## La2AgF8 [C2/m]
DFT (PBEsol) results
theoretical band gap: 0.00 eV

## Zr$_2$Ga [I4/mcm]
DFT (PBEsol) results
theoretical band gap: 0.00 eV
measured: band gap = 0 eV (C16, a metal, no gap)

## ZrTe2S [P21/m]
DFT-LDA results
theoretical band gap: 0.00 eV

## Ba$_4$MgIn [P4/mmm]
HSE06 hybrid DFT results
theoretical band gap: 0.00 eV

## B20 RuGe [P213]
HSE06 hybrid DFT results
remark: doubtful
theoretical band gap: 0.57 eV
measured: band gap = 0.15 eV (B20 cubic, ceramic, electrical resistivity)

## famatinite-type Cu$_3$SbSe$_4$
LAK results
theoretical band gap: 0.00 eV
measured: band gap = 0.31 eV (298 K)

## Al$_5$As$_2$Sb$_3$ [R$\bar{3}$m]
HSE12 results
theoretical band gap: 0.00 eV

## GeSiC2 [R3m], at 5 GPa
r2SCAN+D3(BJ) results
theoretical band gap: 0.48 eV